Calculated properties

rSCAN run on ZrWAlC (P-3m1), P3m1 order with 17% unlike pairs finished: electronic density of states near the Fermi level (within about 0.4 eV) = 0.370 states/eV per atom
SevenNet-l3i5 (machine-learned potential) run on Pb4SnSe5 (I4/mmm) (remark: without LO-TO splitting) finished: highest optical phonon frequency at Γ = 134 cm-1; vs measured: Pb0.8Sn0.2Se (alloy, Fm-3m): highest zone-centre phonon 49 cm⁻¹ (film, 300 K, infrared reflectance)
BLYP run on strontium scandium niobium oxide (SrSc2NbO6) (R32), at 6 GPa finished: V/N = 13 Å³/atom
DFT (PBEsol) run on PdNb2Te6, sheet, +0.75% biaxial strain in its plane finished: WF = 4.7 eV
LDA (VWN) run on Ge4S2SeTe (Pm) finished: hole eff. mass (directional harmonic avg.) = 0.298 mₑ
DFT (PBEsol) run on hexagonal lanthanum oxysulphide (P-3m1), +1.2% uniaxial strain along [0001] finished: V/N = 19 Å³/atom; vs measured: unstrained La2O2S (P-3m1): volume 19.70 Å³/atom (diffraction)
DFT (PBEsol) run on K2As2SnS6 (P-3) finished: enthalpy of formation = -0.6 eV per atom
DFT-LDA run on tantalum(IV) sulfide, 2D slab, +3% biaxial strain in its plane finished: lowest zone-center optical phonon frequency (negative if imaginary) = 203.5 cm-1
rigid-ion Morse (force field) run on strontium zirconium oxide (Sr2ZrO4) (Pbam) finished: V/N = 15 Å³/atom
PW91 run on indium monobismuthide (R-3m) (remark: doubtful: it includes the strain energy of another functional's geometry) finished: enthalpy of formation = 0.1 eV per atom
MACE-MPA-0 (machine-learned potential) run on K2Y2S3O (Pm) finished: enthalpy of formation = -2.1 eV per atom
DFT-LDA run on cadmium(II) telluride (P6_3/mmc) (remark: doubtful: it includes the strain energy of another functional's geometry) finished: energy relative to the rock-salt phase = 40.37 meV atom⁻¹